DFT results

Crystal, Space group, Case, experimental value, Method, Remark, Highest zone-center phonon frequency [cm-1]
ScAu5, P-62m, -, -, HISS, without LO-TO splitting, 203
SrHfPtAs2, I-4m2, -, -, PET-OMat-S (machine-learned potential), without LO-TO splitting, 202
TiVGe, I4/mmm, -, -, HSE12s, without LO-TO splitting, 334
MgAgAl, Cmcm, -, -, PET-OMAD-S (machine-learned potential), without LO-TO splitting, 401
YInSe2, R3m, -, -, SevenNet-l3i5 (machine-learned potential), without LO-TO splitting, 158
W3Te4, P63/m, -3% uniaxial strain along [1-100], -, PBEsol, without LO-TO splitting, 211
marcasite-type FeSe2, Pnnm, at a pressure of 8 GPa, -, PBEsol, without LO-TO splitting, 356
HfSiO4, I41/amd, under uniaxial strain of +1% in the [001] direction, unstrained HfSiO4 (I41/amd): highest zone-centre phonon = 1018 cm⁻¹ (Raman spectroscopy), SevenNet-l3i5 (machine-learned potential), without LO-TO splitting, 957
Y3SiC, Pm-3m, on the lattice of Sc3SiC, -, r2SCAN, without LO-TO splitting, 604
RuGa2, Fddd, at a pressure of 1.5 GPa, -, PBEsol, without LO-TO splitting, 302
CdZn4Se4Te, Imm2, -, -, PBEsol, without LO-TO splitting, 227
TiRhCuGa, F-43m, -, -, HSE06, without LO-TO splitting, 246
PdNi2AgSn2, Cmmm, biaxially strained by +1.6% in the (100) plane, -, PBEsol, without LO-TO splitting, 233
Sn4SSeTe2, R-3m, -, -, r2SCAN, without LO-TO splitting, 188
hcp Cd, P63/mmc, at 6 GPa, -, PET-OMat-S (machine-learned potential), without LO-TO splitting, 164
HfSn2S3Se3, R3, -, -, r2SCAN+D3(BJ), without LO-TO splitting, 317
AgInBr4, I-4, at a pressure of 3 GPa, -, PBEsol, without LO-TO splitting, 230
Y2CuO2, I4/mmm, using the Y2AuO2 cell parameters, -, MACE-MPA-0 (machine-learned potential), without LO-TO splitting, 473
MgLuPt2Al2, P-3m1, -, -, PBEsol, without LO-TO splitting, 344
Au2ZnSiS4, Pmn21, biaxially strained by -1.2% in the (001) plane, -, PBEsol, without LO-TO splitting, 517
SrCa2Ga, P4/mmm, -, -, PET-OMat-S (machine-learned potential), without LO-TO splitting, 160
CuGeP2, I-42d, -, -, PET-OMat-S (machine-learned potential), without LO-TO splitting, 344
Cd4SnGeO8, C2/m, -, -, MACE-MPA-0 (machine-learned potential), without LO-TO splitting, 595
Ta2SiB, P63/mmc, -, -, PBEsol, without LO-TO splitting, 669
Sc2AlN3, Pmmm, -, -, r2SCAN, without LO-TO splitting, 754
ScGaAl2N4, P4mm, at a pressure of 4 GPa, -, r2SCAN, without LO-TO splitting, 787
rhombohedral LaAlO3, R-3c, under uniaxial strain of -1.6% in the [0001] direction, -, PBEsol, without LO-TO splitting, 760
L12 Fe3Pt, -, biaxially strained by +1.5% in the (111) plane, -, HSE06, "doubtful: the cells may be in different spin or electronic states, so their differences needn't come from the stated change; without LO-TO splitting", 295
pyrite-type PtN2, -, under uniaxial strain of -0.75% in the [001] direction, unstrained PtN2 (Pa-3): highest zone-centre phonon = 891 cm⁻¹ (Raman), PBEsol, without LO-TO splitting, 920
TiSi4C5, Imm2, -, -, PET-OMAD-S (machine-learned potential), without LO-TO splitting, 840
V4GeSiN2, P-6m2, -, -, PBEsol, without LO-TO splitting, 617
Rb2InScS4, P-3m1, -, -, r2SCAN, without LO-TO splitting, 348